| Crystal | Space group | Case | Theory | Remark | Result | experiment |
|---|---|---|---|---|---|---|
| Hf2ZrVN4 | Pmmm, #47 | keeping the Hf2ZrTiN4 lattice | hybrid DFT (HSE06) | - | DOS near EF (about ±0.2 eV) 0.186 states/eV per atom; spin polarization P close to the Fermi level -13.26 %; largest atomic spin magnetic moment 2.088 μB | - |
| KGaGeSe3S | P1, #1 | - | HISS | - | volume per atom 29 Å^3/atom | - |
| Zr3STe5 | P3m1, #156 | - | r2SCAN+rVV10 | - | frequency of the lowest Γ-point optical mode (negative values denote imaginary frequencies) 19.97 cm⁻¹ | - |
| BeCd3ZnTe5 | R3m, #160 | - | PET-OMat-S (machine-learned potential) | - | volume per atom 32 Å^3/atom | - |
| ordered Mg0.25Zn0.75Te | P3m1, #156 | - | revM11 | - | calculated energy band gap 6.5 eV | Mg0.25Zn0.75Te (alloy, F-43m): band gap = 2.4 eV (UV-vis-NIR transmittance) |
| Pb2Hg2Zn3Te7 | R3m, #160 | - | hybrid DFT (HSE06) | - | volume per atom 36 Å^3/atom | - |
| TiGa2Al | I4/mmm | - | DFT-PBEsol | - | calculated energy band gap 0.0 eV | - |
| ordered Sn0.75Si0.25O2 | Immm, #71 | - | DFT (r2SCAN) | - | length of lattice vector a 6.139 angstrom; cell parameter along the b axis 6.540 angstrom; c 6.557 angstrom; ρ 6.462 g/cm³; mean nearest-neighbour distance 1.899 angstrom | - |
| GaAlB2N4 | Amm2, #38 | +1.6% (001) biaxial strain | DD-PBE0 | - | calculated energy band gap 4.6 eV | - |
| ordered Mg0.25Cd0.75S | P3m1, #156 | - | PET-OMat-S (machine-learned potential) | - | directionally averaged lattice thermal conductivity κL at 300 K 9.662 W/m-K; κL perpendicular to c at 300 K 10.68 W/m-K; lattice thermal conductivity in the c direction at 300 K 7.620 W/m-K; direction-averaged lattice contribution to the thermal conductivity at 300 K with every element isotopically pure 10.01 W/m-K | - |
| CoV2O6 | C2/m, #12 | - | DFT (r2SCAN) | - | largest atomic spin magnetic moment 2.568 μB | ordered moment = 4.77 μB (for Co, including a large orbital part, at 4 K, by neutron diffraction, on a powder) |
| rock salt PbSe | - | under 4 GPa pressure | SCAN | - | volume per atom 27 Å^3/atom | PbSe (Fm-3m) at ambient pressure: volume = 28.71 Å³/atom (diffraction) |
| SrLiCu2 | R-3m, #166 | - | mBEEF | doubtful | DOS near EF (about ±0.2 eV) 0.350 states/eV per atom | - |
| Ag5In | P-62m, #189 | - | SevenNet-0 (machine-learned potential) | - | E_f 0.0 eV per atom | - |
| Li2ZnSnSe2Te2 | C2, #5 | - | B3PW91 | - | calculated Eg^dir 1.988 eV | - |
| Ca2La2Zn | Cmcm, #63 | - | DFT-PBEsol | - | E_f 0.0 eV per atom | - |
| InAl4N5 | Imm2 | - | HSEsol | - | calculated energy band gap 3.4 eV | Al0.8In0.2N (alloy, P63mc): band gap = 4.44 eV (film, in the basal plane, 300 K, spectroscopic ellipsometry) |
| O3-LiMoO2 | - | - | hybrid DFT (HSE06) | - | calculated energy band gap 0.0 eV | - |
| GaBP2 | R3m | - | DFT (LDA) | - | calculated Eg^dir 1.189 eV | - |
| PbGeAs2 | I-42d, #122 | - | PET-MAD-S 1.6 (machine-learned potential) | doubtful: it relaxed to a cell whose proportions differ from the given one's by over 8% | volume per atom 27 Å^3/atom | - |
| In2Ga3P3As2 | R3m, #160 | - | DFT-PBEsol | - | volume per atom 23 Å^3/atom | - |
| HfTa2NbC4 | Pmmm, #47 | keeping the VTa2NbC4 lattice | hybrid DFT (HSE06) | - | calculated energy band gap 0.0 eV | - |
| BaMg3SnN4 | Cm, #8 | - | DFT-PBEsol | doubtful | direction-averaged optical dielectric constant 6.715; polarization-averaged long-wavelength refractive index 2.591 | - |
| CrB-type NbB | Cmcm, #63 | (001) biaxial strain, ε∥ = +1.6%, ε⊥ = 0 | DFT-PBEsol | - | frequency of the lowest Γ-point optical mode (negative values denote imaginary frequencies) 213.7 cm⁻¹ | - |